Calculated properties

## cristobalite-like BPO4
DFT (PBE) results
remark: without LO-TO splitting
top optical phonon: 1090 cm-1

## WTaCN (P-6)
vdW-DF2 results
remark: doubtful: it includes the strain energy of another functional's geometry
energy of formation: -0.5 eV/atom

## GaInPAs (R3m), +2.4% (0001) biaxial strain, out-of-plane dimension fixed
GFN1-xTB (tight binding) results
energy relative to the unstrained cell: 11.74 meV/atom
mean in-plane stress, positive in tension: 3.040 GPa

## half-Heusler LuPtBi (F-43m)
DFT (PBEsol) results
density of states within about 0.2 eV of the Fermi level: 0.084 states/eV per atom

## Pt3W (I4/mmm), ε_biax = -1.5% in the (001) plane
EAM (force field) results
remark: without LO-TO splitting
top optical phonon: 154 cm-1

## rock-salt NaF
DFT (PBE) results
energy of formation: -2.7 eV/atom
measured: formation enthalpy = -136 kcal/mol (rock salt)

## Pd2BaP2 (P4/mmm)
MS2 results
remark: doubtful: it includes the strain energy of another functional's geometry
energy of formation: -0.8 eV/atom

## AgPdRb2F6 (I4/mmm), -3% uniaxial deformation along [001]
DFT (PBEsol) results
volume: 16 Å³/atom

## WSSe (P3m1)
PBE+D3(BJ) results
volume: 19 Å³/atom

## YSc2GaN4 (P4/mmm)
DFT (PBE) results
mean electron mass: 0.22 m_e

## ordered Hf0.5Zr0.5O2 (Pc)
SCAN results
mean electron mass: 1.99 m_e

## Sc2YN3 (C2/m)
PET-OMat-S (machine-learned potential) results
energy of formation: -1.9 eV/atom

## NbTaK2O6 (P4/mmm)
DFT-LDA results
lattice constant a: 3.953 Å
lattice constant c: 7.906 Å
density: 6.024 g/cm³
mean distance to the nearest neighbour: 2.139 Å

## ZrSeTe (P-6m2)
rev-vdW-DF2 results
remark: doubtful
density of states within about 0.2 eV of the Fermi level: 0.416 states/eV per atom

## ordered Si0.5Ge2.5P4 (Pm)
DFT-LDA results
volume: 22 Å³/atom

## ZrHf2S2Se4, sheet
r2SCAN meta-GGA results
remark: doubtful
mean electron mass: 0.44 m_e

## ordered PtGe0.375Si0.625 (Cm)
DFT (PBEsol) results
density of states within about 0.4 eV of the Fermi level: 0.250 states/eV per atom

## SbTe (P-3m1)
DFT-LDA results
volume: 31 Å³/atom

## GeSe, sheet, -2% equibiaxial in-plane strain
DFT (PBE) results
energy relative to the unstrained cell: 6.509 meV/atom
mean in-plane stress, positive in tension: -1.234 N/m

## double perovskite WMgBa2O6, ε_biax = -1.6% in the (001) plane
DFT (PBEsol) results
density: 7.447 g/cm³
mean distance to the nearest neighbour: 2.116 Å
shortest distance from W to its first shell of neighbours: 1.921 Å
longest distance from W to its first shell of neighbours: 1.941 Å
strain normal to the (001) plane: 1.395 %

## PtCdF6 (R-3)
DFT (PBE) results
theoretical smallest direct gap: 2.046 eV

## RuFe2Pd (P4/mmm), +1.5% biaxial strain in the (100) plane, other dimensions held
DFT (PBEsol) results
remark: not the ground state
net moment: 1.8 μB/atom

## Y2STe2 (P-6m2)
DFT (PBE) results
lattice constant a: 4.479 Å
lattice constant c: 9.837 Å
density: 4.519 g/cm³
mean distance to the nearest neighbour: 2.911 Å

## TiPbO3 (Amm2)
MACE-MPA-0 (machine-learned potential) results
remark: without LO-TO splitting
top optical phonon: 587 cm-1
measured: TiPbO3 (tetragonal perovskite, P4mm): highest zone-centre phonon = 626.8 cm⁻¹ (ceramic, 300 K, unpolarised Raman)